| Formula | Space group | System | Method | Remark | Calculated energy gap [eV] | measured |
|---|---|---|---|---|---|---|
| O1 Sn1 | Pmn2$_1$, orthorhombic | - | DFT-LDA | - | 1.33 | O1 Sn1 (P4/nmm): band gap 0.7 eV (indirect, approximate) |
| Ni2 S1 Se1 | P$\bar{4}$m2, tetragonal | - | GAM | doubtful: it relaxed to a cell whose proportions differ from the given one's by over 8% | 0.00 | - |
| scheelite-type LuVO$_4$ | I4$_1$/a, tetragonal | +3% uniaxial strain along [110] | HSE06 hybrid DFT | - | 4.00 | unstrained LuVO4 (I41/amd): band gap 3.76 eV (optical absorption) |
| Bi2 C1 N2 O2 | P6$_3$/mmc, hexagonal | - | DFT (PBEsol) | - | 1.84 | - |
| Fe5Al3 | Im-3m | +2% biaxial strain in the (001) plane, other dimensions held | DFT-LDA | - | 0.00 | - |
| AlSeF | C2/m | - | DSH | - | 5.43 | - |
| monoclinic CaGe$_2$O$_5$ | - | -2.4% biaxial strain in the (100) plane | HSE06 hybrid DFT | - | 5.07 | - |
| CS2 | Cmce | at 2 GPa | QSGW | - | 5.18 | - |
| C1 O1 Te1 | R3m, rhombohedral | - | DD-PBE0 | - | 5.40 | - |
| F6 Hf1 In1 Na1 | P312, trigonal | - | HSE06 hybrid DFT | - | 5.19 | - |
| Hf4CN2 | P1 | - | optPBE-vdW | - | 0.00 | - |
| C1 F1 Sr1 | C2/m, monoclinic | -4.5% biaxial strain in the (001) plane | DFT-LDA | - | 3.63 | - |
| B2 ScRh | - | - | HSE06 hybrid DFT | - | 0.00 | band gap 0 eV (CsCl type, a metal, no gap) |
| N2 S1 Ti2 | Cmc2$_1$, orthorhombic | +2% uniaxial strain along [001] | GW (G0W0 from r2SCAN) | doubtful: the step to a band edge, which was taken from another method's bands, may not hold here | 2.66 | - |
| half-Heusler TiPtGe | F-43m | +3.6% shear strain between [001] and [110] | HSE06 hybrid DFT | - | 1.51 | - |
| Ag2 Br6 Ir1 | Fm$\bar{3}$m, cubic | on the lattice of K2IrBr6 | AM05 | - | 0.00 | - |
| In1 S3 Y4 | I4/mmm, tetragonal | - | HSE06 hybrid DFT | - | 0.00 | - |
| C$_4$H$_{12}$Br$_4$FeAs | F$\bar{4}$3m, cubic | at 3 GPa | rVV10 | - | 0.73 | - |
| Cd5 O1 Te4 | I$\bar{4}$m2, tetragonal | at 0.5 GPa | HSE06 hybrid DFT | - | 1.23 | - |
| Al1 As3 Ga2 | I$\bar{4}$m2, tetragonal | +1.2% biaxial strain in the (001) plane | GW (G0W0 from PBE) | - | 1.52 | - |
| ScNbO4 | P-4m2 | on the lattice of YNbO4 | HSE06 hybrid DFT | - | 3.27 | ScNbO4 (P2/c): optical gap 4.8 eV (from a fit with excitons, not a Tauc plot, at room temperature, by diffuse reflectance, on a powder) |
| As4 Ge1 S7 | P$\bar{3}$m1, trigonal | - | DFT-LDA | - | 0.53 | - |
| C$_{30}$H$_{18}$ | C2/c, monoclinic | at 4 GPa | rVV10 | - | 0.90 | - |
| B3 Ga1 N2 Sb2 | Pm, monoclinic | - | MVS | - | 0.00 | - |